Computed values

formula; space group; case; measured; theory; remark; result
lanthanum ruthenium phosphide La2Ru12P7; No. 174; -; -; DFT (r2SCAN); -; net magnetic moment μ 0.00 Bohr magnetons per atom
CaIrO3; Pnma; -; CaIrO3 (Cmcm): saturation moment per atom = 0.008 μB (polycrystal, 5 K, SQUID magnetometry); DFT (r2SCAN); the magnetic order is undecided; net magnetic moment μ 0.20 Bohr magnetons per atom
cadmium rhenium oxide Cd3ReO6; No. 14; -; -; DFT (r2SCAN); -; "modulus of rigidity 48 GPa; Young's modulus 130 GPa"
ZnRu4O10; P42/mnm; -; -; DFT (r2SCAN); -; enthalpy of formation -1.20 eV atom⁻¹
Pd2Pt; P-3m1; (0001) surface; -; DFT (r2SCAN); -; surface energy γ 1.56 J m⁻²
Ca-Ni-Ga compound Ca2Ni9Ga; No. 65; (132) surface plane; -; DFT (r2SCAN); -; surface energy γ 1.72 J m⁻²
Zn2SiSe4; No. 121; -; -; DFT (r2SCAN); -; enthalpy of formation -0.70 eV atom⁻¹
barium silver fluoride BaAg3F6; No. 65; -; -; DFT (r2SCAN); -; average volume per atom 18.1 Å³ per atom
Zr-Os compound Zr54Os17; No. 71; (011) surface plane; -; DFT (r2SCAN); -; surface energy γ 1.97 J m⁻²
Tb-Al compound Tb3Al; No. 221; (221) surface plane; -; DFT (r2SCAN); -; surface energy γ 1.14 J m⁻²
neodymium osmium oxide Nd6OsO12; No. 148; -; -; r²SCAN, with HSE06's ε∞; -; static dielectric constant ε0 18.8
Nb-W compound Nb3W5; No. 229; (110) surface plane; -; DFT (r2SCAN); on the NbW3 side of (110), next to W; "energy barrier for H2 dissociation from the molecularly adsorbed state (r²SCAN) 0.03 eV; r2SCAN TS energy for H2 dissociation relative to the gas-phase molecule and clean surface -0.32 eV"